Q: What does rigid-ion Morse (force field) give for Si2GeO6 [C222] (-0.8% biaxial strain in the (001) plane)?
A: The energy relative to the unstrained structure is 0.781 meV/atom and the average in-plane stress (tensile positive) is -1.055 GPa.

Task: estimate the r²SCAN+D4 result for Ga2BP3 [Imm2] (under biaxial strain of +3% in the (001) plane).
Answer: electron effective mass m* 0.33 mₑ

Q: What does HSE06 give for MnCl2 [C2/m] (under biaxial strain of -1% in the (001) plane)?
A: The calculated E_g is 4.8 eV.

Q: What does SevenNet-0 (machine-learned potential) give for LiAuF6 [R-3] (+0.8% biaxial strain in the (0001) plane) (remark: without LO-TO splitting)?
A: The highest phonon wavenumber at q = 0 (without LO–TO splitting) is 572 cm⁻¹.

Q: What does LDA give for Hf4Pt3NiGe4 [R3m] (on the lattice of Ti4Pt3NiGe4)?
A: The calculated E_g is 0.9 eV.

Task: estimate the r2SCAN result for GaV3Li2O8 [P2/c].
Answer: maximum site-projected spin moment 1.640 Bohr magnetons

Task: estimate the PBE result for TiSnBa2O6 [Fm-3m].
Answer: static k value 37

Q: What does GW (G0W0@LDA) give for 3C-SiC [F-43m] (under biaxial strain of +2% in the (001) plane)?
A: The calculated E_g is 1.9 eV.
Experiment gives unstrained SiC (F-43m) a band gap of 2.3 eV.

Task: estimate the SevenNet-l3i5 (machine-learned potential) result for PtPdGeSi [Pm] (remark: without LO-TO splitting).
Answer: highest phonon wavenumber at q = 0 (without LO–TO splitting) 351 cm⁻¹

Task: estimate the SevenNet-0+D3(BJ) (machine-learned potential) result for ordered Zr0.5Ti0.5S2 [P-3m1] (under biaxial strain of +1% in the (0001) plane).
Answer: minimum optical phonon frequency ω_min at the Γ point (imaginary modes negative) 34.31 cm⁻¹

Task: estimate the WC result for PbSi7 [I-42m].
Answer: calculated E_g 0.0 eV

Task: estimate the PBE result for Mn21C6As2 [Fm-3m].
Answer: lattice parameter along the a axis 10.46 Å

Q: What does HSE06 give for AlAsO4 [P3221]?
A: The calculated E_g^dir is 5.729 eV.

Q: What does PBE give for Sc3GaAlN5 [R3m]?
A: The electron effective mass m* is 0.40 mₑ.

Q: What does MACE-MPA-0 (machine-learned potential) give for FeB [Pnma] (uniaxial [001] strain of +1%)?
A: The atomic volume is 8 Å^3/atom.
In the lab, unstrained FeB (Pnma) shows a volume of 8.23 Å³/atom (300 K, diffraction).

Q: What does PBEsol give for NiPtMo2 [Pmmm]?
A: The E_f is -0.2 eV/atom.

Q: What does AM05 give for W7Mo [C2/m] (+2.4% biaxial strain in the (001) plane)?
A: The N(E) within ~0.2 eV of E_F is 0.493 states/eV per atom.

Task: estimate the r2SCAN result for Pt2GeSi [Pmc21] (+1.5% biaxial strain in the (001) plane).
Answer: atomic volume 16 Å^3/atom

Q: What does r2SCAN give for Sn2SrPbO6 [Fm-3m]?
A: The electron effective mass m* is 0.25 mₑ.

Q: What does PBE give for ordered Ca0.5Sr0.5TiO3 [Pmm2] (cell parameters taken from CaSrHf2O6) (remark: doubtful)?
A: The m_h* (harmonic average over directions) is 1.823 mₑ.

Task: estimate the r2SCAN result for Y4As2Te3 [P-6m2].
Answer: theoretical density 5.134 g cm⁻³, average nearest-neighbor distance 2.997 Å, lattice parameter along the a axis 9.071 Å, c 4.032 Å and average nearest-neighbor distance at the 4-coordinate Te site 2.928 Å

Task: estimate the MACE-MPA-0 (machine-learned potential) result for TiSi [Cmmm] (started as Cmmm).
Answer: atomic volume 14 Å^3/atom

Task: estimate the r2SCAN result for Sn2PbBaSe6 [P4/mmm].
Answer: calculated E_g 0.0 eV

Q: What does MACE-MPA-0 (machine-learned potential) give for NbLaSr2O6 [P4/mmm]?
A: The atomic volume is 17 Å^3/atom.